Calculated properties

* TaPtS2Se2 (C2/m, No. 12): LAK density of states within about 0.2 eV of the Fermi level 0.576 states/eV per atom
* Pd6InTe (P4/mmm, No. 123), uniaxial [110] strain of +1%: DFT-r2SCAN computed band gap 0.00 eV
* CF4 (Cmc21), at 1 GPa: PBEsol+D3 volume 11.1 Å³/atom [experiment: CF4 (C2/c) at ambient pressure: volume 13.32 Å³/atom (diffraction)]
* GaIn2La3 (P-3m1, No. 164), -0.8% (11-20) biaxial strain: DFT-HSE06 density of states within about 0.2 eV of the Fermi level 0.332 states/eV per atom, energy relative to the unstrained cell 1.381 meV/atom, mean in-plane stress, positive in tension -0.920 GPa
* BeCd5Se4Te2 (P3m1, No. 156): DFT-r2SCAN computed band gap 0.55 eV
* Hg3GeO4 (P1, No. 1), +0.75% (100) biaxial strain: r2SCAN+D3(BJ) computed band gap 2.08 eV
* GaCuKF6 (C2, No. 5): SCAN0 reflectance at 589 nm 1.951 %, refractive index at 589 nm 1.325, extinction coefficient at 589 nm 0.000, refractive index at 193 nm 1.380, extinction coefficient at 193 nm 0.001
* Al2MgO4 spinel, uniaxial [111] strain of +0.75%: MACE-MPA-0 (machine-learned potential) energy relative to the unstrained cell 0.571 meV/atom, uniaxial stress, positive in tension 2.508 GPa
* Co2Mg2Ge (P4/mbm, No. 127): SevenNet-l3i5 (machine-learned potential) shear modulus (Hill average) 26.73 GPa, Young's modulus (Hill average) 73.13 GPa, elastic constant C11 142.1 GPa, elastic constant C12 106.7 GPa, elastic constant C13 54.53 GPa, elastic constant C33 128.5 GPa
* ordered W0.5Mo0.5Se0.25Te1.75 (P3m1, No. 156), uniaxial [1-100] strain of -1%: DFT-HSE06 (remark: doubtful) hole mass (harmonic mean over directions) 1.426 m_e
* K2H4CoSe2O10 (P-1, No. 2): DFT-PBEsol density 3.208 g/cm³, mean distance to the nearest neighbour 1.591 Å, lattice constant a 5.554 Å, lattice constant b 6.524 Å, lattice constant c 7.593 Å, mean distance from the Se site to its 4 nearest neighbours 1.676 Å [experiment: a = 6.587, b = 7.464, c = 5.557 Å (single crystal, single-crystal X-ray diffraction, on the paper's own axes)]
* SbSnPS6 (R3, No. 146): MACE-MPA-0 (machine-learned potential) bulk modulus 41 GPa
* ordered Ga0.5Al0.375In0.125As0.75Sb0.25 (Cm, No. 8), uniaxial [100] strain of +2.4%: DFT-PBEsol computed smallest direct gap 0.230 eV
* C20H14S2 (P21/c, No. 14), pressure: 1 GPa: PET-OMat-S+D3(BJ) (machine-learned potential) volume 9.3 Å³/atom [experiment: C20H14S2 (P21/c) at ambient pressure: volume 10.11 Å³/atom (93 K, diffraction)]
* Mo2ZnC (R-3m): RPA@r2SCAN formation energy 0.04 eV/atom
* η-UO3: DFT-r2SCAN static dielectric constant 24.3